Crystal  Space group  System  Functional  Result  measured
F₂Rn  P6₃/mmc, #194  -  HSE06+D3  highest zone-centre vibrational wavenumber from HSE06, excluding the LO shift 532 cm-1; fraction of the total IR intensity in the strongest line (HSE06) 88 %; band strength A of the most intense infrared absorption with the HSE06 hybrid functional 546 km/mol per formula unit; summed intensity of all IR-active modes per unit volume with the HSE06 hybrid functional 7.89 km/mol per Å³; strongest IR-active phonon frequency from the HSE06 hybrid functional 450 cm-1  -
KSbSn  P6₃mc, #186  temperature: 600, bands: hse06, carriers: electrons, doping: 19  r2SCAN's bands fitted to HSE06's (with spin-orbit coupling)  HSE06+SOC band gap of the bands used 0.57 eV  -
BN  P6₃mc, #186  -  DFT-r2SCAN  average volume per atom 11.3 Å³/atom  BN (F-43m): volume = 5.91 Å³/atom (diffraction)
B₄Th  P4/mbm, #127  spin-orbit: if heavy  Ziman's formula (on r2SCAN's electron-phonon coupling, with PBEsol's spin-orbit correction)  phonon-limited TCR at 300 K (r2SCAN, including any SOC correction) 0.538 % per K  -
CdO₆Sn₂Sr  R3, #146  -  DFT-r2SCAN  r2SCAN electronic dielectric constant 3.95  -
MoO₅V  P4/n, #85  (001) face  DFT-r2SCAN  IP 6.00 eV  -
RbS₂Sb  Cc, #9  -  DFT-r2SCAN  r2SCAN electronic dielectric constant 4.32  -
Ag₃Au₂K  P6/mmm, #191  -  DFT-r2SCAN  electrical resistivity due to phonon scattering at 300 K in the direction of highest conductivity, calculated with r²SCAN 3.83 micro-ohm cm; resistivity anisotropy ρ_max/ρ_min (r2SCAN) 3.41; phonon-limited resistivity at 77 K from the Ziman formula (r2SCAN) 1.63 micro-ohm cm; temperature coefficient of the phonon-limited resistivity at 300 K in r2SCAN 0.340 % per K; Drude mean free time of electrons at 300 K from the r2SCAN functional 18.5 fs; ħω_p (r²SCAN) 6.05 eV  -
Ca2HgGe  Fm-3m  (111) surface  DFT-r2SCAN  IP 2.91 eV  -
Ac₄Si₃  I4̄3d, #220  -  DFT-r2SCAN  calculated density 7.11 g/cm^3; cohesion energy 4.67 eV per atom; density of states at the Fermi energy 0.014 per eV per atom  -
CaMg3(CO3)4  R32  -  DFT-r2SCAN  total magnetic moment per atom 0.00 Bohr magnetons per atom  -
Al₁₀As₂Ga₂InSb₁₁  C2, #5  -  DFT-r2SCAN  enthalpy of formation -0.30 eV per atom  -
BeO₄Te  I4̄, #82  -  DFT-HSE06  average volume per atom 15.4 Å³/atom  -
tetragonal S₂Si  -  -  DFT-r2SCAN  average volume per atom 22.4 Å³/atom  volume = 21.34 Å³/atom (diffraction)
ReS₄TcTl₂  R3̄, #148  -  a learned potential, on a structure that the potential relaxed and DFT didn't  mean atomic volume of the structure optimised with a machine-learned potential and not with DFT 22.44 Å³/atom; MLIP formation energy (MLIP-relaxed structure, no DFT relaxation) -0.520 eV per atom; MLP-predicted formation energy with respect to competing phases for a structure relaxed by the MLP only, without DFT 9 meV atom⁻¹  -
Cd₃GeLi₂SSe₂Te₃  P1, #1  (010) face  r2SCAN+rVV10  surface energy σ 0.36 J/m^2  -
Al₅AsCa₄O₁₄  Cm, #8  gap: G0W0  the Bethe-Salpeter equation (on r2SCAN's bands)  BSE-calculated electron–hole binding energy of the lowest-lying spin-singlet exciton 0.920 eV; first bright exciton energy above S1 0.000 meV; energy spacing from the lowest singlet exciton (S1) to the first nondark one 0.000 meV; total oscillator strength per unit volume of the lowest-energy bright exciton 0.53 per nm³; oscillator strength f of the lowest-energy bright exciton, maximized over light polarization 1.6 per nm³; singlet–triplet exchange splitting of the lowest exciton 594.9 meV  -
Ag₂MgTe₂  P3̄m1, #164  -  HSE06 with spin-orbit coupling  offset of the lowest direct bandgap above the fundamental bandgap (HSE06 hybrid functional with spin–orbit interaction) 0.06 eV; SOC-induced band gap narrowing (HSE06) 0.20 eV  -
KNaNb₂Se₄  P3̄m1, #164  -  r2SCAN+rVV10  total magnetic moment per atom 0.00 Bohr magnetons per atom  -
La₂O₇Pt₂  Fd3̄m, #227  -  r2SCANh  enthalpy of formation -2.13 eV per atom  -
Ga₃In₂O₇  C2/m, #12  (203̄) face  DFT-r2SCAN  surface energy σ 0.92 J/m^2  -
Br₃Cl₁₆LiRb₄Sn₈Te  P1, #1  -  HSEsol, of the electrons alone, at long wavelengths  birefringence 0.325; refractive index 2.002  -
GeLiN₄TaZn  I4̄, #82  gap: HSE06, wavelength: 589, thickness: 500  r2SCAN with independent particles and HSE06's gap  polarization anisotropy of the absorption onset 0.26 eV; linear absorption coefficient at a wavelength of 589 nm 0.00 per μm; photovoltaic efficiency limit for an absorber thickness of 500 nm 0.1 %; independent-particle electronic dielectric constant 5.45; Abbe number Vd 23.4  -
Ge₂PtS₂  R3̄, #148  (101̄0) face  r2SCAN+rVV10  surface energy σ 0.95 J/m^2  -
WC-type MoN  P6̄m2, #187  -  DFT-PBEsol  average volume per atom 9.9 Å³/atom  MoN (P63mc): volume = 10.01 Å³/atom (diffraction)
O3-NaO₂V  -  -  r2SCAN+U  largest local moment 1.52 μB; magnetization 0.00 T; energy by which FM order is favored over the best competing order -45 meV per magnetic atom  NaO2V (C2/m): ordered moment = 0.98 μB (powder, for V)
SSn  Ama2, #40  -  r2SCAN+rVV10  calculated density 5.13 g/cm^3; formation energy ΔEcp relative to the most competing phases 20 meV atom⁻¹; cohesion energy 3.77 eV per atom  SSn (Pnma): cohesive energy = 682 kJ/mol (heats of formation); SSn (herzenbergite, Pnma): density = 5.22 g/cm³
NbTe₄Ti  P2/m, #10  -  r2SCAN+rVV10  calculated density 6.59 g/cm^3; formation energy ΔEcp relative to the most competing phases 27 meV atom⁻¹; cohesion energy 4.25 eV per atom; density of states at the Fermi energy 0.59 per eV per atom  -
FeNi₂Pt  P4₂/mmc, #131  -  DFT-r2SCAN  enthalpy of formation -0.21 eV per atom  -
FeMn₃Te₄  P3̄m1, #164  -  DFT-r2SCAN  calculated density 6.39 g/cm^3; cohesion energy 3.31 eV per atom  -
AsBaSb  P2₁/m, #11  -  Meep, on r2SCAN  wire-grid polarizer extinction ratio at 365 nm 21.8 dB; wire-grid transmission for the passed polarisation at 365 nm 66 %  -
As₂CuLa  P4/nmm, #129  -  DFT-r2SCAN  average volume per atom 20.9 Å³/atom  -